Simulation summary

crystal  space group  theory  result  observed
Mg$_{3}$FeO$_{4}$  P$\bar{1}$  r2SCAN+U  largest atomic moment 3.43 μB; magnetisation 0.00 T; lead of parallel spins over the best other order -10.9 meV per magnetic atom  -
Ta2NbBr2Cl5  C2/m  r2SCAN+rVV10  calculated band gap 1.07 eV  -
ZnVO$_{2}$  R$\bar{3}$m  r2SCAN  net moment 0.00 μB per atom  -
(C$_{4}$H$_{4}$N$_{2}$)(C$_{2}$N$_{2}$S)$_{2}$  P$\bar{1}$  r2SCAN+D4  volume 13.1 Å³ per atom  -
MnI$_{2}$Cl$_{4}$  I$\bar{4}$  r2SCAN+U  net moment 0.00 μB per atom  -
Sr$_{2}$SnS$_{4}$  Pbam  r2SCAN  volume 25.4 Å³ per atom  Sr2SnS4 (Ama2): volume = 26.61 Å³/atom (diffraction)
NaMnO$_{2}$  Pnma  r2SCAN+U+rVV10  calculated least direct gap 2.49 eV  -
Ba$_{3}$Tc$_{2}$O$_{7}$  I4/mmm  r2SCAN  largest atomic moment 1.52 μB; magnetisation 0.00 T; lead of parallel spins over the best other order -333 meV per magnetic atom  -
Gd2Cl3  C2/m  PBE  net moment 0.00 μB per atom  -
BaAg2Cd2  I4/mmm  PBE  energy of formation -0.24 eV per atom  -
GaAlO$_{3}$  R3c  r2SCAN  energy of formation -2.68 eV per atom  -
BaAl$_{2}$Te$_{4}$  P4/nbm  r2SCAN  density 4.62 g/cm³; energy above competing phases -72 meV/atom; cohesive energy 3.70 eV/atom  -
LuSeF  P6$_{3}$/mmc  HSE06  calculated band gap 2.72 eV  -
RbScF$_{4}$  Cmc2$_{1}$  r2SCAN  energy of formation -3.88 eV per atom  -
Tl$_{3}$SrBr$_{5}$  P2$_{1}$2$_{1}$2$_{1}$  r2SCAN+rVV10  net moment 0.00 μB per atom  -
Li$_{3}$OsO$_{4}$  Fdd2  r2SCAN  density 6.66 g/cm³; energy above competing phases 52 meV/atom; cohesive energy 4.77 eV/atom  -
Ba$_{2}$ZrO$_{3}$F$_{2}$  P4/nmm  r2SCAN  density 5.77 g/cm³; energy above competing phases 93 meV/atom; cohesive energy 6.23 eV/atom  -
NiMnTeO6  P-421m  r2SCAN+U  density 6.00 g/cm³; energy above competing phases 45 meV/atom; states at Fermi level 0.18 per eV per atom  -
Bi$_{4}$Th$_{3}$O$_{8}$S$_{4}$  I4/mmm  HSE06  calculated band gap 1.30 eV  -
CeRu3B2  P6/mmm  PBE  volume 13.3 Å³ per atom  volume = 13.19 Å³/atom (diffraction)
Cr$_{4}$FeBe$_{7}$  P$\bar{3}$m1  HSE06  calculated band gap 0.00 eV  -
CrSiO4  I41md  r2SCAN+U  energy of formation -2.49 eV per atom  -
Na2PtH4  I4/mmm  r2SCANh  calculated band gap 3.21 eV  -
Ca5(O2)4Cl2  C2  an optimally tuned hybrid (PBE-based)  calculated excess of the least direct gap over the band gap, by the optimally tuned hybrid 0.02 eV; tuned share of exact exchange at short range 38.4 %; spread of the Wannier function that it's tuned on 1.78 Å²  -